Al₂TiSc₃O₉ (space group P-3m1) | r2SCAN | ρ: 4.137 g cm⁻³ | average nearest-neighbor distance: 1.926 Å | cell length a: 5.198 Å | lattice parameter c: 6.530 Å | mean distance between the scandium site and the 12 closest atoms: 2.608 Å
Sr3V2O8 (space group R-3m), +0.75% uniaxial strain along [1-100] | rSCAN | calculated band gap: 4.01 eV [expt.: unstrained Sr3V2O8 (rhombohedral, R-3m): optical gap 3.85 eV (fundamental absorption boundary, optical absorption)]
MoTiS₂Te₂ (space group P-6m2), keeping the ZrMoS₂Te₂ lattice | revTPSS | N(E) within ~0.2 eV of E_F: 0.589 states/eV per atom | spin polarization near E_F: 42.44 % | maximum site-projected spin moment: 0.197 μB
AlGaTe2 (space group P4/nmm), -0.5% biaxial strain in the (001) plane | r2SCAN (remark: doubtful: the k-mesh, or the interpolation on it, may be too coarse) | N(E) within ~0.2 eV of E_F: 0.410 states/eV per atom
ordered Sn₀.₅Ge₀.₄₃₇₅Si₀.₀₆₂₅ (space group P3m1), biaxial ε_∥ = +1%, (11-20) plane | GFN1-xTB (tight binding) | V/N: 28.7 Å³ per atom
Ca2HfO4 (space group I4/mmm) | r2SCAN | directionally averaged hole effective mass (harmonic mean): 1.404 m_0
laitakarite (Bi₄Se₃) (space group R-3m), +2.4% strain applied along the [11-20] axis | vdW-DF3-opt2 | V/N: 30.6 Å³ per atom [expt.: unstrained Bi4Se3 (R-3m): volume 30.08 Å³/atom (diffraction)]
Al2CuAgO4 (space group P-6m2) | mBJ (remark: doubtful) | directionally averaged hole effective mass (harmonic mean): 6.830 m_0
Ti2SnPtS8 (space group P3m1) | SCAN | calculated minimum direct energy gap: 0.649 eV
ZnPt₃Sc₄ (space group P4/mmm), biaxial ε_∥ = +0.8%, (001) plane | SG4 (remark: doubtful) | energy relative to the unstrained structure: 1.445 meV/atom
BAl4As4Sb (space group I-4m2) | r2SCAN | ΔH_f: -0.27 eV atom⁻¹
Al₂PtNiCo₃Ti₃ (space group Cm), -3.6% axial strain along [010] at fixed cross-section | MACE-MPA-0 (machine-learned potential) | energy relative to the unstrained structure: 15.66 meV/atom | tension-positive uniaxial stress: -10.95 GPa